C1b MnNiSb was studied in DFT-r2SCAN, where its largest local moment equals 3.88 μB, its μ_0M_s equals 0.93 T, its absolute value of the spin polarization at E_F equals 56 % and its E(lowest non-FM order) − E(FM) equals 162 meV per magnetic atom. Measurements on MnNiSb (F-43m) find an ordered moment of 3.85 μB (for Mn, XMCD sum rules) and a saturation magnetisation of 0.929 T (C1b).
Within r2SCAN+U, Mo(SO4)S [P4/nmm] is found to have a largest local moment of 1.58 μB, a μ_0M_s of 0.00 T and an E(lowest non-FM order) − E(FM) of -3 meV per magnetic atom.
Ru2B [Pnnm] was studied in DFT-HSE06, where its largest local moment equals 0.41 μB and its μ_0M_s equals 0.33 T.
Within r2SCAN+D4, Ce2CH2 [#164] (remark: the magnetic order is undecided) is found to have a largest local moment of 0.66 μB, a μ_0M_s of 0.28 T, an absolute value of the spin polarization at E_F of 75 % and an E(lowest non-FM order) − E(FM) of 1.7 meV per magnetic atom.